Computed values

We ran DFT-PBE on tetragonal lithium germanide LiGe (space group I41/a, no. 88) and found that its volume is 17.5 Å³/atom. In the lab, it shows a volume of 17.23 Å³/atom (293 K, diffraction). When monoclinic lead magnesium fluoride PbMg2F6 (space group C2/m, no. 12) is calculated with hybrid DFT (HSE06), the volume is 14.6 Å³/atom. We ran HSEsol on orthorhombic strontium silver tin selenide SrAg2SnSe4 (space group I222, no. 23) and found that its volume is 26.3 Å³/atom. We ran DFT (r2SCAN) on trigonal Am2O2CN2 (space group P-3m1, no. 164) and found that its volume is 15.2 Å³/atom. When monoclinic dysprosium cobalt chromium oxide Dy2CoCrO6 (space group P21/c, no. 14) is calculated with BEEF-vdW, the volume is 10.9 Å³/atom. We ran r2SCAN+U on hexagonal radium barium cobalt oxide Ra3BaCo4O12 (space group P-6m2, no. 187) and found that its volume is 13.8 Å³/atom. When SrMg3Pt3Sn2 (space group Cmcm) is calculated with DFT-PBE, the volume is 22.9 Å³/atom. We ran DFT-PBE on orthorhombic potassium lithium antimonide KLi2Sb (space group Pmmn, no. 59) and found that its volume is 28.0 Å³/atom. We ran r2SCAN+U on Li3MgNbO5 (space group C2/c) and found that its volume is 9.1 Å³/atom. We ran r2SCAN+U on orthorhombic FeLi2GeO4 (space group Pmn21, no. 31) and found that its volume is 10.9 Å³/atom. We ran r2SCAN+rVV10 on cubic gold selenide Au2Se (space group Pn-3m, no. 224) and found that its volume is 27.8 Å³/atom. When monoclinic Sr3Ge2As4 (space group C2/c, no. 15) is calculated with r2SCAN+rVV10, the volume is 27.1 Å³/atom. As measured, Sr3Ge2As4 (P21/c) has a volume of 27.21 Å³/atom (diffraction). When monoclinic NbSBr (space group P21/m, no. 11) is calculated with r2SCAN+rVV10, the volume is 22.1 Å³/atom. We ran DFT (r2SCAN) on RbHfF5 (space group P4/mmm) and found that its volume is 19.9 Å³/atom. In the lab, RbHfF5 (P21/c) shows a volume of 14.90 Å³/atom (diffraction). When rhombohedral lithium molybdenum nitride Li3Mo6N8 (space group R-3m, no. 166) is calculated with DFT-PBEsol, the volume is 10.2 Å³/atom. When KMgAlH6 (space group I4/mmm) is calculated with DFT (r2SCAN), the volume is 11.7 Å³/atom. We ran r2SCAN+U+rVV10 on monoclinic iron indium chloride FeInCl3 (space group C2/c, no. 15) and found that its volume is 23.6 Å³/atom. When orthorhombic lithium chromium titanium oxide Li2CrTiO4 (space group Imma, no. 74) is calculated with r2SCAN+U, the volume is 9.1 Å³/atom. We ran DFT-PBE on orthorhombic yttrium scandium fluoride YScF6 (space group Imma, no. 74) and found that its volume is 23.2 Å³/atom. We ran DFT (r2SCAN) on rhombohedral U5BC2 (space group R-3m, no. 166) and found that its volume is 15.3 Å³/atom. We ran r2SCAN+rVV10 on rhombohedral ArCaCl2 (space group R-3m, no. 166) and found that its volume is 30.8 Å³/atom. We ran DFT (r2SCAN) on rhombohedral beryllium nitride Be3N2 (space group R-3m, no. 166) and found that its volume is 7.9 Å³/atom. In the lab, Be3N2 (Ia-3) shows a volume of 6.75 Å³/atom (diffraction). We ran r2SCAN+rVV10 on hessite (Ag2Te) and found that its volume is 23.1 Å³/atom. In the lab, it shows a volume of 22.61 Å³/atom (diffraction). When orthorhombic zinc nickel iron oxide ZnNi3Fe2O8 (space group Imm2, no. 44) is calculated with DFT (r2SCAN), the volume is 10.1 Å³/atom. We ran DFT (r2SCAN) on orthorhombic Cu2Ba3S2F4 (space group Cmmm, no. 65) and found that its volume is 21.8 Å³/atom. We ran DFT (r2SCAN) on triclinic calcium molybdenum sulfide CaMo6S8 (space group P-1, no. 2) (without spin polarization) and found that its volume is 20.4 Å³/atom. When trigonal Nb2CBi (space group P-3m1, no. 164) is calculated with DFT (r2SCAN), the volume is 18.2 Å³/atom. We ran r2SCAN+U on monoclinic cobalt scandium fluoride Co2Sc3F15 (space group Pm, no. 6) and found that its volume is 15.9 Å³/atom. We ran r2SCAN+rVV10 on orthorhombic NH4VHCl2 (space group Cmcm, no. 63) and found that its volume is 11.8 Å³/atom. We ran DFT (r2SCAN) on cubic UN (without spin polarization) and found that its volume is 14.2 Å³/atom. In experiments on UN (Fm-3m), the volume is 14.56 Å³/atom (diffraction). When Lu2ZnZrO6 (space group Cmc21) is calculated with hybrid DFT (HSE06), the volume is 12.1 Å³/atom. When tetragonal cesium lithium zinc bromide CsLiZn2Br6 (space group I4/mcm, no. 140) is calculated with r2SCAN+rVV10, the volume is 36.0 Å³/atom.